First-principles data

formula  space group  system  method  remark  result  measured
alpha-CaF₂  -  under an applied pressure of 4 GPa  LAK  -  volume 12.9 Å³ per atom  CaF2 (Fm-3m) at ambient pressure: volume 13.58 Å³/atom (diffraction)
lanthanum aluminum germanide (LaAlGe)  No. 109  under an applied pressure of 1.5 GPa  DFT-PBEsol  -  volume 22.4 Å³ per atom  LaAlGe (I41md) at ambient pressure: volume 23.23 Å³/atom (diffraction)
indium aluminum phosphide (InAlP₂)  No. 115  under uniaxial strain of -1.2% in the [100] direction  HSE06@PBE  -  theoretical band gap 2.16 eV  In0.5Al0.5P (zincblende random alloy, F-43m): smallest direct gap 2.6 eV (film, low-temperature optical absorption)
delafossite CuInO2  R-3m  -  DFT-PBE  -  theoretical band gap 0.41 eV  -
hafnium ruthenium platinum silicide (HfRuPtSi₂)  No. 119  -  DFT-r2SCAN  -  lowest optical phonon at the zone centre (negative if imaginary) 79.37 cm⁻¹  -
W-Ta compound W₂Ta  No. 164  -  EAM (force field)  -  lowest optical phonon at the zone centre (negative if imaginary) 112.4 cm⁻¹  -
GaBP₂  No. 160  -  PET-MAD-S 1.6 (machine-learned potential)  without LO-TO splitting  highest zone-center phonon frequency 716 cm⁻¹  -
nitratine (NaNO3)  R-3c  -  DFT-PBE  -  theoretical smallest direct gap 3.377 eV  -
α-NiS  -  under an applied pressure of 15 GPa  DFT-r2SCAN  -  volume 12.1 Å³ per atom  NiS (P63/mmc) at ambient pressure: volume 13.71 Å³/atom (300 K, diffraction)
CaAl2Ge2  P-3m1  -  DFT-PBEsol  doubtful  Drude plasma energy (in the basal plane) 2.233 eV  -
CsCl-type OsZr  -  -  DFT-PBEsol  doubtful  mean Fermi velocity 7.247 10⁵ m/s  -
molybdenum zirconium nitride (MoZr₃N₄)  No. 187  -  DFT (LDA)  -  volume 11.1 Å³ per atom  -
half-Heusler MgLiP  No. 216  -  DFT-PBEsol  -  theoretical smallest direct gap 2.395 eV  -
zinc aluminum indium selenide (ZnAlInSe₄)  No. 82  -  DFT (LDA)  -  formation energy -0.68 eV per atom  -
rock-salt LiCl  No. 225  -  WC  -  theoretical band gap 6.29 eV  band gap 9.4 eV
2H-GaP  -  -  rSCAN  -  mean electron effective mass 0.19 electron masses  GaP (F-43m): electron mass 0.25 m_e (n-type, cyclotron mass, B along [100], pulsed-field cyclotron resonance)